First-principles data

## Hf3SSe3Te2 in Cm
r2SCAN+rVV10 results
remark: doubtful: it includes the strain energy of another functional's geometry
E$_{f}$: -1.41 eV per atom

## InGa4Al2Sb7 in R3m
DFT (r2SCAN) results
remark: doubtful: the gap is so narrow that the bands may be inverted
conduction-band effective mass: 0.03 m0

## trigonal Hg$_{2}$Mg$_{3}$S$_{8}$Zn$_{3}$ in P3m1
PET-OMat-S (machine-learned potential) results
lowest optical phonon frequency at Γ (imaginary shown as negative): 19.07 cm^-1

## monoclinic CaCuO$_{2}$ in P2$_{1}$/m, at 2 GPa
PBEsol+DMFT results
largest lasting magnetic moment of any d shell in the paramagnetic regime: 0.845 μB
maximum instantaneous local moment of a d shell: 0.937 μB

## rhombohedral AgIn$_{3}$Ni$_{8}$ in R3m, at 7.5 GPa
PET-OMAD-S (machine-learned potential) results
average volume per atom: 12.6 Å³ per atom

## HfZr2CrC4 in C2/m
hybrid DFT (HSE06) results
density of states within about 0.2 eV of the Fermi energy: 0.185 states/eV per atom
near-E$_{F}$ spin polarization: 51.32 %
maximum local spin moment: 2.460 μB

## tetragonal Fe$_{7}$InN$_{2}$ in P4/mmm
WC results
density of states within about 0.2 eV of the Fermi energy: 0.952 states/eV per atom
near-E$_{F}$ spin polarization: -46.98 %
maximum local spin moment: 2.572 μB

## tetragonal Al$_{3}$Cu$_{7}$Ru$_{2}$ in I$\bar{4}$m2, +3% biaxial strain in the (001) plane
DFT (r2SCAN) results
density of states within about 0.4 eV of the Fermi energy: 0.393 states/eV per atom
near-E$_{F}$ spin polarization: -6.99 %
maximum local spin moment: 0.696 μB
elastic strain energy: 4.413 meV per atom
average in-plane stress (tensile positive): 1.767 GPa

## CdI2-type S$_{2}$Si in P$\bar{3}$m1
HSE06+D3 results
calculated minimum direct band gap: 2.913 eV

## orthorhombic Au$_{3}$Ta in Pmmn, on the lattice of ZrAu3
DFT (r2SCAN) results
Θ$_{D}$ (elastic): 206.6 K

## Sr3PbTi2O9 in P-3m1, on the lattice of Sr3PbSn2O9
LDA (VWN) results
calculated minimum direct band gap: 1.992 eV

## monoclinic As$_{2}$S$_{3}$Sb$_{4}$Te in Cm, -1.6% uniaxial strain along [010]
rev-vdW-DF2 results
average volume per atom: 25.8 Å³ per atom

## orthorhombic F$_{3}$Y in Pmmn
mTASK results
conduction-band effective mass: 2.75 m0

## tetragonal PSeU in P4/nmm, +2.4% uniaxial strain along [001], other dimensions held
PBEsol+SOC results
density of states within about 0.2 eV of the Fermi energy: 1.628 states/eV per atom
maximum local spin moment: 1.564 μB
magnitude of the largest atomic orbital magnetic moment: 2.120 μB
measured: unstrained PSeU (P4/nmm): ordered moment 1.35 μB (for U, 4 K, neutron powder diffraction)

## rhombohedral AgInSe$_{2}$ in R$\bar{3}$m, on the lattice of AgBiSe2
WC results
density of states within about 0.2 eV of the Fermi energy: 0.313 states/eV per atom
Fermi velocity averaged over the Fermi surface: 3.817 10⁵ m/s

## monoclinic AgAu$_{8}$In$_{2}$ in C2/m
PET-OMAD-S (machine-learned potential) results
average volume per atom: 17.7 Å³ per atom